Within DFT-PBE, ScGa2AlN4 (P3m1) (at 4 GPa) is found to have a volume of 11.9 Å^3/atom. Within DFT (LDA), ReSnS2Te2 (P-6m2) (remark: doubtful: it includes the strain energy of another functional's geometry) is found to have a ΔH_f of -0.06 eV per atom. SiO2 (P3121) (+3.6% (0001) biaxial strain) was studied in DFT (LDA), where its strain perpendicular to the (0001) plane equals -0.529 %. Within DFT-r2SCAN, Cu6SeS5 (Cm) (-2.4% (010) biaxial strain) is found to have a DOS within ~0.4 eV of E_F of 0.351 states/eV per atom and an average in-plane normal stress (+ tensile, − compressive) of -3.432 GPa. Within PBE+D3(BJ), Ga8Te3Se3S2 (Cm) is found to have a volume of 26.1 Å^3/atom. Within DFT-PBEsol, the sodium hydride Na2H3 (R-3c) is found to have a DOS within ~0.2 eV of E_F of 0.422 states/eV per atom. HfTiO4 (C2) (-1% biaxial strain in the (001) plane) was studied in PET-OMat-S (machine-learned potential), where its volume equals 12.9 Å^3/atom. Within DFT-PBE, the magnesium zinc oxide MgZnO2 (R-3m) (-0.75% (0001) biaxial strain) is found to have an E_strained − E_unstrained of 1.444 meV/atom and an average in-plane normal stress (+ tensile, − compressive) of -2.609 GPa. RbBr2Cl (P4/mmm) was studied in PET-MAD-S 1.6 (machine-learned potential) (remark: without LO-TO splitting), where its highest-frequency Γ mode without LO–TO splitting equals 266 1/cm. As3SbSeTe5 (Cm) was studied in PET-OMat-S (machine-learned potential), where its volume equals 31.7 Å^3/atom. Within PET-OMat-S+D3(BJ) (machine-learned potential), Sn3Ge3N8 (R3) is found to have an elastic stiffness coefficient c44 of 49.05 GPa, a Poisson's ratio ν_H in the Hill approximation of 0.309, a theoretical Vickers hardness (H_v, empirical model) of 7.958 GPa, a longitudinal wave velocity of the polycrystalline aggregate of 5.566 km s⁻¹, a v_t (polycrystal) of 2.928 km s⁻¹ and a Θ_D (elastic) of 412.1 K. Within DFT-r2SCAN, Pd2SeTe (P-6m2) (+1% (0001) biaxial strain) is found to have a DOS within ~0.2 eV of E_F of 0.539 states/eV per atom. Within mBJ, the cadmium mercury zinc sulfide CdHg2Zn2S5 (Imm2) (-1.5% (010) biaxial strain) is found to have a CBM effective mass of 0.23 m_0. Within PET-OMat-S (machine-learned potential), the ruthenium palladium nickel silicide Ru6PdNiSi4 (Pm) is found to have a ΔH_f of -0.40 eV per atom. When ZrGeO4 (I41/a) is measured, the highest zone-centre phonon is 802 cm⁻¹ (powder, Raman spectroscopy). Within rigid-ion Morse (force field), ZrGeO4 (Cmmm) (remark: without LO-TO splitting) is found to have a highest-frequency Γ mode without LO–TO splitting of 956 1/cm. When InGaO3 (C2/m) is measured, the band gap is 3.3 eV (β-Ga2O3 type, approximate). the indium gallium oxide InGaO3 (C2/m) was studied in DFT-PBEsol, where its computed direct gap E_g,dir equals 1.419 eV. Within DFT-PBE, AlGa3AsP3 (R3m) is found to have a CBM effective mass of 0.17 m_0. BeZn2SSe2 (P3m1) was studied in DFT-PBEsol, where its softest optical mode frequency at q = 0 (negative if unstable) equals 50.14 1/cm, its ⟨ε_∞⟩ equals 6.582, its static refractive index n(0) averaged over directions equals 2.566 and its birefringence n_∥ − n_⊥ relative to the optic axis equals 0.005. the barium hafnium zirconium oxide Ba3HfZr2O9 (Pmm2) (at the lattice parameters of Ba3HfTi2O9) was studied in DFT-PBE, where its CBM effective mass equals 0.49 m_0. HgNiAs (P4/nmm) (at 1.5 GPa) was studied in DFT-PBE, where its volume equals 17.6 Å^3/atom. Zn6S5Se (P3m1) (-2% biaxial strain in the (0001) plane) was studied in DFT-PBE, where its orientationally averaged effective hole mass (harmonic average) equals 0.417 m_0. the lanthanum scandium iron oxide LaSc2FeO6 (R32) was studied in DFT-PBE, where its volume equals 12.8 Å^3/atom. the indium gallium nitride InGaN2 (P3m1) was studied in DFT-PBE, where its CBM effective mass equals 0.07 m_0. the yttrium scandium aluminum oxide Y2ScAlO6 (P-6m2) (under 3 GPa pressure) was studied in DFT-PBEsol, where its volume equals 12.3 Å^3/atom.